Simulation summary

When Cu₂Cd₃Ca₂ (C2/m, No. 12) (-1.6% isotropic strain within the (001) plane) is calculated with r2SCAN, the theoretical band gap is 0.00 eV.
We ran PET-OMat-S (machine-learned potential) on AuSrAs (P6₃/mmc, No. 194) (same cell size and shape as SrAuP) and found that its shear modulus (Hill average) is 36.61 GPa, its Young's modulus (Hill average) is 94.74 GPa, its elastic constant C11 is 164.9 GPa, its elastic constant C12 is 85.76 GPa, its elastic constant C13 is 38.27 GPa and its elastic constant C33 is 89.34 GPa.
We ran r2SCAN on IrBa₂O₄ (P4/mmm, No. 123) and found that its largest spin moment on one atom is 1.680 μB. As measured, IrBa2O4 (I4/mmm) has an ordered moment of 0.34 μB (for Ir, muon spin rotation).
When Hf8FeCoZn2 (I4/mmm) is calculated with PBEsol, the density of states within about 0.4 eV of the Fermi level is 0.755 states/eV per atom, the spin polarisation near the Fermi level is -4.95 %, the shear modulus (Hill average) is 59.66 GPa, the Young's modulus (Hill average) is 155.4 GPa, the elastic constant C11 is 201.6 GPa and the elastic constant C12 is 97.15 GPa.
When RuCuAl4 (P4/mmm) (+2.25% biaxial strain in the (001) plane) is calculated with PBEsol, the density of states within about 0.2 eV of the Fermi level is 0.444 states/eV per atom and the mean in-plane stress, positive in tension is 3.689 GPa.
When Ni₄PtPdMn₄ (P4/m, No. 83) is calculated with PBEsol+SOC, the density of states within about 0.2 eV of the Fermi level is 0.624 states/eV per atom, the largest spin moment on one atom is 3.388 μB and the largest orbital moment on one atom, in size is 0.035 μB.
We ran HSEsol on Zn₃Mg₃Se₅Te (P3m1, No. 156) and found that its theoretical band gap is 1.72 eV.
We ran HSE06 on sodium antimony disulfide (C2/c, No. 15) and found that its formation energy is -0.72 eV per atom.
When Cu₄PtRh₃ (P2/m, No. 10) is calculated with HSE06, the theoretical band gap is 0.00 eV.
When C6NH6Br3 (P21/m) (-1% biaxial strain in the (001) plane) is calculated with r²SCAN+D3(BJ), the volume is 13.5 Å³ per atom. In experiments on unstrained C6NH6Br3 (P21/m), the volume is 14.00 Å³/atom (133 K, diffraction).
We ran PET-MAD-S 1.6 (machine-learned potential) on SnAl₄Se₈ (R3m, No. 160) and found that its volume is 23.0 Å³ per atom.
We ran r2SCAN on BiYBa (I4/mmm, No. 139) and found that its formation energy is -0.87 eV per atom.